Simulation summary

Measurements on LiFeO2 (alloy, Fm-3m) find a Debye temperature of 592 K (calorimetric, T³ term of low-temperature heat capacity). Within r2SCAN+U, gamma-LiFeO2 (I41/amd) is found to have a Pugh's ratio B/G of 1.55, a P-wave velocity VP of 7.69 km/s, a speed of sound (transverse waves) of 4.53 km/s, an average sound velocity of 5.02 km/s, a θD of 720 K and a minimal lattice thermal conductivity (k_min) of 2.2 W/mK.

Within r²SCAN, calcium zinc titanium oxide (CaZn2Ti2O7) (Imm2) is found to have a Pugh's ratio B/G of 2.48, a P-wave velocity VP of 6.31 km/s, a speed of sound (transverse waves) of 3.23 km/s, an average sound velocity of 3.62 km/s, a θD of 474 K and a minimal lattice thermal conductivity (k_min) of 1.4 W/mK.